DFT results

compound	symmetry	system	experiment	functional	remark	result
Ti4TaAl5	P4/mmm	-0.8% biaxial strain in the (001) plane	-	r2SCAN meta-GGA	-	V/N 16 Å³ per atom
CaNiAl4Ge2	R-3m	-	-	PET-OMat-S (machine-learned potential)	without LO-TO splitting	highest Γ-point phonon frequency 291 cm⁻¹
half-Heusler TiPdGe	-	-	TiPdGe (P-62m): volume = 15.52 Å³/atom (293 K, diffraction)	revTPSS	-	V/N 17 Å³ per atom
Ta3Os	Pm-3n	+0.75% uniaxial strain along [110]	-	DFT-LDA	-	calculated energy gap 0.0 eV